Calculated properties

Q: What does r2SCAN give for Mg2Pt (I4/mcm)?
A: The E_form is -0.74 eV per atom.
Experiment gives it a formation enthalpy of -195.6 kJ/mol (powder, 298 K, solution calorimetry in tin).

Q: What does HSE06 give for BaIn2PoO6 (R3)?
A: The E_form is -1.67 eV per atom.

Task: estimate the r2SCAN result for Ac2TiO5 (Pnma).
Answer: E_form -3.64 eV per atom

Q: What does r2SCAN give for CuS (F-43m)?
A: The E_form is -0.28 eV per atom.
Experiment gives CuS (covellite, P63/mmc) a formation enthalpy of -53.1 kJ/mol (298.15 K).

Task: estimate the r2SCAN result for MgTaOs2 (Fm-3m).
Answer: E_form -0.23 eV per atom

Q: What does r2SCAN give for Y3Au3Bi2Sb2 (I2_13)?
A: The E_form is -0.84 eV per atom.

Task: estimate the r2SCAN+rVV10 result for KVO3 (Pbcm).
Answer: E_form -2.57 eV per atom
Experiment gives KVO3 (Pbcm) a formation enthalpy of -1170 kJ/mol (orthorhombic).

Task: estimate the PBE result for SrPt2Si2 (I4/mmm).
Answer: E_form -0.85 eV per atom